Cs2Na2SeTe (P4mm); PBEsol; volume: 36 Å³/atom
Cl3 Te1 (Cm); LDA; volume: 27 Å³/atom
As4 Ca3 Cu2 Mg2 (P-3m1); PBEsol; elastic constant C33: 87.97 GPa; elastic constant C44: 41.37 GPa; Poisson's ratio (Hill average): 0.217; longitudinal speed of sound in a polycrystal: 5.266 km/s; transverse speed of sound in a polycrystal: 3.165 km/s; elastic Debye temperature: 379.2 K
InAl3Sb2As2 (Cm), -1.6% biaxial strain in the (010) plane; PBEsol; volume: 27 Å³/atom
Ge1 Ir3 Pt3 Si2 (P-62m); r²SCAN+SOC; volume: 15 Å³/atom
Nb2 O6 Pb1 (C2/m); GW (G0W0 from r²SCAN); calculated smallest direct gap: 4.458 eV
Au1 Cu1 I4 Rb1 Tl1 (C2), uniaxial strain ∥ [100]: +1%, transverse dimensions constant; PBEsol (remark: without LO-TO splitting); highest zone-center phonon: 251 cm-1
NiAs-type VS (P63/mmc); HSE06 (remark: without LO-TO splitting); highest zone-center phonon: 407 cm-1
Mg1 Te2 Zn1 (P-4m2), (2+2) SL; PET-OMAD-S (machine-learned potential); mean lattice thermal conductivity at 300 K: 8.565 W/(m K); lattice thermal conductivity across the c axis at 300 K: 9.534 W/(m K); lattice thermal conductivity along the c axis at 300 K: 6.627 W/(m K); mean lattice thermal conductivity at 300 K with a single isotope of each element: 8.812 W/(m K)
Mg2LiAg (Fm-3m), on the lattice of Mg2PtAg; r2SCAN; electron-phonon coupling constant λ: 0.222; electrons' mean free path at 300 K: 24.82 nm
Co1 In2 Y1 (Cmcm); MACE-MPA-0 (machine-learned potential) (remark: without LO-TO splitting); highest zone-center phonon: 178 cm-1
Pt1 Ta1 (Cmcm), -3% (010) biaxial strain; BEEF-vdW; volume: 16 Å³/atom
BeHgCdTe3 (Imm2); BLYP; volume: 34 Å³/atom
Ge1 Pb4 Sn3 (P-43m); SCAN; calculated band gap: 0.0 eV
Cs2ThSnS4 (P2/m); r2SCAN; volume: 32 Å³/atom
Ca2 Co1 La4 Ni3 (Cm), -2% (001) biaxial strain; PBEsol; lowest optical phonon at the zone centre (negative if imaginary): 55.91 cm⁻¹
S2 Te2 W1 Zr1 (P3m1), at a pressure of 2 GPa; r²SCAN+rVV10; calculated band gap: 0.0 eV
Cu3Al (Pmm2); PBEsol; volume: 12 Å³/atom
Al6P5As (P3m1), at 1.5 GPa; r2SCAN; lattice constant a: 3.872 Å; lattice constant c: 18.97 Å; density: 2.641 g/cm³; mean distance to the nearest neighbour: 2.362 Å; shortest distance from As to its first shell of neighbours: 2.401 Å; longest distance from As to its first shell of neighbours: 2.436 Å
C3 Ge1 Hf4 (Pm-3m); PBEsol; longitudinal speed of sound in a polycrystal: 5.669 km/s; transverse speed of sound in a polycrystal: 3.392 km/s; elastic Debye temperature: 463.5 K
Ge4 S1 Se3 (R-3m); PBEsol; shear modulus (Hill average): 50.39 GPa; Young's modulus (Hill average): 121.1 GPa; elastic constant C11: 130.9 GPa; elastic constant C12: 27.15 GPa; elastic constant C13: 45.18 GPa; elastic constant C33: 111.3 GPa
O1 Sr1 (P63/mmc), initially P63/mmc; r²SCAN+D3(BJ); calculated smallest direct gap: 3.011 eV [lab value: O1 Sr1 (phase not stated): smallest direct gap 5.79 eV (2 K, at X)]
Hg1 Pb1 S2 (Cm); PBEsol; volume: 28 Å³/atom
Hf2PtSe4Te2 (P3m1); rVV10; elastic constant C33: 36.19 GPa; elastic constant C44: 12.18 GPa; Poisson's ratio (Hill average): 0.251
C1 Nb2 (P-3m1), +2.4% (10-10) biaxial strain; HISS (remark: without LO-TO splitting); highest zone-center phonon: 668 cm-1
Al3 Fe2 Mn1 (P4/mmm), at a pressure of 12 GPa; r2SCAN; volume: 11 Å³/atom
La2 Mg1 O6 Sn1 (R-3), uniaxial strain ∥ [0001]: +2.4%, transverse dimensions constant; PBEsol (remark: without LO-TO splitting); highest zone-center phonon: 644 cm-1 [lab value: unstrained La2 Mg1 O6 Sn1 (P21/c): highest zone-centre phonon 668.6 cm⁻¹ (powder, Raman)]
Bi1 La1 O6 Pt1 (P312); MACE-MPA-0 (machine-learned potential); lowest optical phonon at the zone centre (negative if imaginary): 89.20 cm⁻¹
InAlO3 (R32); mBJ (remark: doubtful); hole mass (harmonic mean over directions): 1.477 m_e
HfVI6 (C2/m), +0.75% biaxial strain in the (0001) plane; r²SCAN+D3(BJ); volume: 38 Å³/atom
C1 N1 Zr3 (R-3); SOGGA; density of states within about 0.2 eV of the Fermi level: 0.722 states/eV per atom
L21 YAg2In; OFR2; formation energy: -0.4 eV/atom